1. CdBeSSe (space group R3m): PET-OMAD-S (machine-learned potential) arithmetic mean of the Voigt and Reuss shear moduli 26.82 GPa, aggregate Young's modulus Y (VRH) 70.64 GPa, second-order elastic constant C11 96.81 GPa, second-order elastic constant C12 41.58 GPa, second-order elastic constant C13 42.11 GPa, second-order elastic constant C33 141.5 GPa
2. Na (space group Im-3m), at 8 GPa: PET-OMAD-S (machine-learned potential) arithmetic mean of the Voigt and Reuss shear moduli 6.97 GPa, aggregate Young's modulus Y (VRH) 19.45 GPa, second-order elastic constant C11 35.21 GPa, second-order elastic constant C12 29.02 GPa, second-order elastic constant C44 11.88 GPa, Voigt-Reuss-Hill Poisson ratio ν_VRH 0.396; vs observed: Na (Im-3m) at ambient pressure: C44 4.2 GPa (300 K); Na (bcc, Im-3m) at ambient pressure: shear modulus 2.53 GPa (298 K), Young's modulus 6.8 GPa (298 K), C11 7.4 GPa (single crystal, 300 K, adiabatic), Poisson's ratio 0.34 (298 K); Na (cubic, Im-3m) at ambient pressure: C12 6.22 GPa (single crystal, 299 K)
3. orthorhombic SiS2, -2.4% biaxial strain in the (100) plane: PBE+D3(BJ) arithmetic mean of the Voigt and Reuss shear moduli 8.66 GPa, aggregate Young's modulus Y (VRH) 22.62 GPa, strain energy Es 7.022 meV atom⁻¹, mean in-plane normal stress in the tension-positive convention -1.893 GPa, Voigt-Reuss-Hill Poisson ratio ν_VRH 0.307
4. TaW2Ti (space group Pmmm): EAM (force field) arithmetic mean of the Voigt and Reuss shear moduli 95.96 GPa, aggregate Young's modulus Y (VRH) 249.7 GPa, Voigt-Reuss-Hill Poisson ratio ν_VRH 0.301, polycrystalline longitudinal sound velocity 4.773 km s⁻¹, polycrystalline shear wave velocity 2.546 km s⁻¹, elastic Debye temperature θD 331.1 K
5. ordered Ga0.75Al0.25P (space group P-4m2): PET-OMAD-S (machine-learned potential) arithmetic mean of the Voigt and Reuss shear moduli 44.02 GPa, aggregate Young's modulus Y (VRH) 111.5 GPa, second-order elastic constant C11 147.1 GPa, second-order elastic constant C12 31.33 GPa, second-order elastic constant C13 59.51 GPa, second-order elastic constant C33 119.4 GPa
6. YHg (space group Pm-3m): PET-OMAD-S (machine-learned potential) arithmetic mean of the Voigt and Reuss shear moduli 26.66 GPa, aggregate Young's modulus Y (VRH) 70.63 GPa, second-order elastic constant C11 90.44 GPa, second-order elastic constant C12 55.45 GPa, second-order elastic constant C44 35.36 GPa, highest Γ-point phonon frequency of the simulation cell 142.4 cm^-1
7. antiperovskite Sc3SnC: PET-OMAD-S (machine-learned potential) arithmetic mean of the Voigt and Reuss shear moduli 82.94 GPa, aggregate Young's modulus Y (VRH) 196.2 GPa, second-order elastic constant C11 231.7 GPa, second-order elastic constant C12 38.98 GPa, second-order elastic constant C44 75.04 GPa, highest Γ-point phonon frequency of the simulation cell 547.1 cm^-1
8. graphite (C) (space group P63/mmc): rev-vdW-DF2 arithmetic mean of the Voigt and Reuss shear moduli 116.3 GPa, aggregate Young's modulus Y (VRH) 280.7 GPa, second-order elastic constant C11 1058 GPa, second-order elastic constant C12 188.8 GPa, second-order elastic constant C13 -4.28 GPa, second-order elastic constant C33 42.74 GPa; vs observed: shear modulus 9.7 GPa (graphite, polycrystal, 298 K, isotropic graphite, extrapolated to zero porosity), Young's modulus 1000 GPa (graphite, single crystal, whisker, tensile modulus along whisker axis), C11 1060 GPa (graphite, 298 K, highly ordered pyrolytic graphite, in air), C12 180 GPa (graphite, 300 K), C13 15 GPa (graphite, single crystal, 293 K), C33 36.5 GPa